Computed values

We ran r2SCAN+rVV10 on trigonal HfOTe (No. 156) and found that its ρ_calc is 9.010 g/cm^3, its mean nearest-neighbor separation is 2.379 Å, its length of lattice vector a is 3.567 Å, its cell length c is 5.388 Å and its mean bond length between the Hf site and its 6 nearest neighbours is 2.502 Å.
We ran PBEsol on wurtzite InP (No. 186) ((11-20) in-plane biaxial strain of -2%) and found that its out-of-plane strain ε⊥ for the (11-20) orientation is 1.678 %.
We ran PBEsol on HfSiO4 (P-4m2) and found that its E_form is -2.73 eV atom⁻¹. As measured, HfSiO4 (I41/amd) has a formation enthalpy of -2050 kJ/mol (powder, 298 K, drop solution calorimetry).
We ran BKS (force field) on rutile-type SiO2 (pressurized to 1.5 GPa) and found that its volume per atom is 7.6 Å³/atom. Experiment gives SiO2 (P42/mnm) at ambient pressure a volume of 7.75 Å³/atom (diffraction).